Formula & Space group & Method & Result & expt. \\
\hline
CsIO$_4$ & Pnma, #62 & diffusion Monte Carlo on cohesion (with LDA's fixed nodes, against r²SCAN) & DMC correction to the cohesive energy -0.09 eV/atom & - \\
post-perovskite Fe2O3 & Cmcm & r²SCAN+U & magnetization M 0.00 μ_B/atom & Fe2O3 (γ): saturation moment per atom = 0.48 μB (0 K) \\
CsAgBr$_2$ & Cmcm, #63 & optB86b-vdW & average volume per atom 33.2 Å³/atom & volume = 33.86 Å³/atom (diffraction) \\
YCd$_2$ & P4/mmm, #123 & r2SCAN meta-GGA & magnetization M 0.05 μ_B/atom & - \\
AlOF & Cmcm, #63 & HSE06+D3 & average volume per atom 10.5 Å³/atom & - \\
LiV$_2$O$_4$ & Fd$\bar{3}$m, #227 & r²SCAN+U & maximum local moment m$_{max}$ 1.20 μ_B; magnetization 0.50 T; spin polarization ratio at the Fermi energy (absolute value) 100 %; energetic preference for ferromagnetism over the lowest-lying alternative ordering 10 meV per magnetic atom & - \\
LiMoF6 & P-1 & r²SCAN+U & magnetization 0.11 T; energetic preference for ferromagnetism over the lowest-lying alternative ordering 0.0 meV per magnetic atom & - \\
CoBr$_2$ & Pnnm, #58 & r²SCAN+U+rVV10 & maximum local moment m$_{max}$ 2.65 μ_B; magnetization 0.00 T; energetic preference for ferromagnetism over the lowest-lying alternative ordering -36 meV per magnetic atom & CoBr2 (hexagonal, P-3m1): ordered moment = 2.8 μB (for Co, neutron diffraction) \\
LiAgAl2Te4 & I-4 & HSE06 hybrid DFT & calculated direct band gap 2.78 eV & - \\
Hg$_2$P$_2$Se$_5$S & Cc, #9 & HSE06 hybrid DFT & calculated bandgap 2.00 eV & - \\
Ca$_2$VBr$_3$Cl$_3$ & P2/m, #10 & DFT (PBE) & average volume per atom 32.7 Å³/atom & - \\
KAu4In4 & I4/m & r2SCAN meta-GGA & E$_f$ -0.31 eV/atom & - \\
VF3 & R-3c & r²SCAN+U+rVV10 & ρ 3.76 g/cm³; E$_{hull}$ (compound itself excluded from the hull) -132 meV per atom & density = 3.363 g/cm³ (292 K) \\
Ba$_2$Eu(BO$_3$)$_2$ & C2/m, #12 & r2SCAN meta-GGA & E$_f$ -3.03 eV/atom & - \\
IrOsO4 & I41md & DFT (PBEsol) & average volume per atom 10.5 Å³/atom & - \\
Li5Cr2As4 & I-4 & DFT (PBE) & maximum local moment m$_{max}$ 2.60 μ_B; magnetization 0.28 T; spin polarization ratio at the Fermi energy (absolute value) 100 %; energetic preference for ferromagnetism over the lowest-lying alternative ordering 96 meV per magnetic atom & - \\
CrTiO$_3$ & R3c, #161 & r2SCAN meta-GGA & ρ 4.92 g/cm³; E$_{hull}$ (compound itself excluded from the hull) 28 meV per atom; cohesive energy (E$_{coh}$) 6.12 eV/atom; DOS(E$_F$) 0.11 per eV per atom & - \\
VOF & Pna2$_1$, #33 & r²SCANh & calculated bandgap 1.14 eV & - \\
Ra$_2$FeGeO$_6$ & Pmc2$_1$, #26 & r²SCAN+U & E$_f$ -2.24 eV/atom & - \\
zincblende InSb & F$\bar{4}$3m, #216 & DFT (PBE) & calculated bandgap 0.00 eV & band gap = 0.17 eV (zincblende, 300 K) \\
MgB$_4$ & Imma, #74 & r2SCAN meta-GGA & magnetization M 0.00 μ_B/atom & - \\
Li$_4$NbS$_2$Cl$_3$ & P$\bar{6}$m2, #187 & r²SCAN+rVV10 & ρ 3.07 g/cm³; E$_{hull}$ (compound itself excluded from the hull) 23 meV per atom; cohesive energy (E$_{coh}$) 4.20 eV/atom & - \\
Y$_2$AuZn$_2$Sn & P3m1, #156 & r2SCAN meta-GGA & E$_f$ -0.69 eV/atom & - \\
ordered Rb$_{0.5}$Li$_{2.5}$As & R$\bar{3}$m, #166 & r2SCAN meta-GGA & magnetization M 0.00 μ_B/atom & - \\
Ba$_3$Mg$_2$Sb$_2$Te$_2$ & R$\bar{3}$m, #166 & HSE06 hybrid DFT & magnetization M 0.00 μ_B/atom & - \\
CsK2H3 & Immm & HSE06 hybrid DFT & calculated bandgap 3.74 eV & - \\
SrMnTc$_2$O$_6$ & Pmc2$_1$, #26 & r²SCAN+U & calculated direct band gap 1.32 eV & - \\
K5Ni2O6 & Immm & r2SCAN meta-GGA & average volume per atom 17.7 Å³/atom & - \\
Mg$_4$TlSb$_2$As & P4/mmm, #123 & r2SCAN meta-GGA & E$_f$ -0.45 eV/atom & - \\
K2Ba(OH)2S·6H2O & P4mm & r²SCAN+rVV10 & magnetization M 0.00 μ_B/atom & - \\
RbOsCl$_6$ & P4/nmm, #129 & r²SCAN+rVV10 & average volume per atom 28.6 Å³/atom & - \\
Lu$_2$HfO$_4$S & Cmc2$_1$, #36 & PBEsol, Reuss's bound at 300 K & Reuss-averaged bulk modulus at room temperature (PBEsol) 148 GPa & - \\